First-principles data

DFT (r2SCAN) predicts that cubic Fe2PtGe [F-43m] has a transport spin polarization of 84 %, a minimum plasma frequency over all directions of 5.68 eV, a ħω_p (largest principal component) of 5.68 eV, a resistivity × mean free path (ρλ) of 11.9 10⁻¹⁶ Ω m², a ρλ along the best axis of 11.9 10⁻¹⁶ Ω m² and a worst-axis ρλ product of 11.9 10⁻¹⁶ Ω m².

r2SCAN+rVV10 gives tetragonal ReGaSi [P4/nmm] an average electron effective mass of 0.51 mₑ.

DFT (r2SCAN) predicts that Ti7Rh9 [C2/m] has a square root of the Fermi-surface average of v_F² of 2.29 10⁵ m/s.

DFT (PBEsol) predicts that hexagonal LaSi2 [P6/mmm] has an E_f of -0.7 eV per atom. Experimentally, LaSi2 (I41/amd) has a formation enthalpy of -183 kJ/mol, or -0.633 eV/atom (298 K).

DFT (r2SCAN) predicts that tetragonal Yb2CdPb [P4/mmm] has a density ρ of 10.14 g cm⁻³, an energy relative to competing phases of 20 meV atom⁻¹, a cohesive energy of the solid of 2.55 eV per atom and a density of states at the Fermi level of 0.53 per eV per atom.

DFT (r2SCAN) predicts that RuP2 [Fm-3m] has a net magnetization of 0.0 μB/atom.

r2SCAN+rVV10 gives tetragonal LaOs2Si2 [I4/mmm] a density ρ of 10.76 g cm⁻³, an energy relative to competing phases of -104 meV atom⁻¹, a cohesive energy of the solid of 6.96 eV per atom and a density of states at the Fermi level of 0.43 per eV per atom.

DFT (r2SCAN) predicts that orthorhombic Cd2PI [Pmc21] has a net magnetization of 0.0 μB/atom.

DFT (r2SCAN) gives rhombohedral TlAsS2 [R-3m] a clamped-ion permittivity ε_∞ computed with the r2SCAN functional of 18.93.

DFT (PBEsol) predicts that hexagonal SrPtAs [P63/mmc] has a bulk resistivity at room temperature of 50 micro-ohm cm.

DFT (r2SCAN) predicts that rhombohedral BaSrTi2O6 [R3m] has a net magnetization of 0.0 μB/atom.

an independent-particle absorption spectrum (r2SCAN+rVV10, shifted to HSE06's gap) gives monoclinic Cu2ZrBr6 [Cm] a birefringence at a wavelength of 589 nm of 0.285, an optical constant n at 589 nm of 2.30 and a computed optical absorption edge minus bandgap of 0.09 eV.

DFT (r2SCAN) gives orthorhombic BaCu2SnSe4 [I222] a density ρ of 5.27 g cm⁻³, an energy relative to competing phases of 38 meV atom⁻¹ and a cohesive energy of the solid of 3.74 eV per atom. Experiment gives BaCu2SnSe4 (orthorhombic, Ama2) a density of 5.555 g/cm³ (calculated from X-ray cell).

a learned potential, quasi-harmonic to first order, on a structure that the potential relaxed and DFT didn't gives hexagonal Zr5BeBi3 [P63/mcm] an average linear thermal expansion coefficient at 300 K (machine-learning potential) of 9.5 ppm/°C, a mean linear thermal expansion coefficient from 300 to 1000 K predicted by a machine-learning potential of 9.9 ppm/°C, a thermodynamic Grüneisen parameter at 300 K computed with a machine-learned interatomic potential of 1.78, an α_V K_T (300 K, ML potential) of 3.25 MPa/K, a lattice thermal expansion coefficient (1/a)(da/dT) at 300 K with an ML potential of 8.9 ppm/°C and a coefficient of thermal expansion in the b direction at 300 K calculated with a machine learning interatomic potential of 8.9 ppm/°C.

r2SCAN, from the optical spectrum predicts that BaSrPt [F-43m] has a ħω_p (Drude) of 1.96 eV.

DFT (r2SCAN) gives SrCaRhH6 [F-43m] a bulk resistivity at room temperature of 17 micro-ohm cm.

hybrid DFT (HSE06) gives β-BiI a computed band gap of 1.2 eV. In the lab, it shows a band gap of 0.12 eV (at 316 K, by angle-resolved photoemission, on a single crystal).

DFT (r2SCAN) gives YSn2 [Cmmm] an E_f of -0.6 eV per atom. Experimentally, YSn2 (Cmcm) has a formation enthalpy of -195 kJ/mol (give or take 0.043, at room temperature, by calorimetry).

DFT (r2SCAN) predicts that monoclinic Li3B5O9 [P21] has an atomic volume of 7 Å^3/atom.

DFT (r2SCAN) gives monoclinic SiP2O7 [P21/c] an E_f of -2.4 eV per atom.

r2SCAN+rVV10 predicts that sphalerite-type CdTe has a frequency of the softest optical mode at the Brillouin-zone center of 140 1/cm and a highest optical phonon frequency for q → 0 including the nonanalytic term of 166 1/cm.

DFT (r2SCAN) gives NaTl-type LiZn [Fd-3m] an E_f of -0.2 eV per atom.

DFT (r2SCAN) predicts that tetragonal Li2MgGe3 [I41/amd] has an integrated solar absorptance A_sol of an optically flat surface of 31 %, a localised surface plasmon Q factor (−ε_1/ε_2) for 250 nm light of 0.96, an optical reflectivity at a wavelength of 250 nm of 64 %, a luminous transmittance in daylight (10 nm film) of 18 %, a reflectivity difference ΔR between polarisations at λ = 250 nm of 14 points and a plasma frequency anisotropy ω_p,mid/ω_p,max along the principal axes of 0.87.

DFT (r2SCAN) gives HoMgIn [P-62m] an atomic volume of 25 Å^3/atom.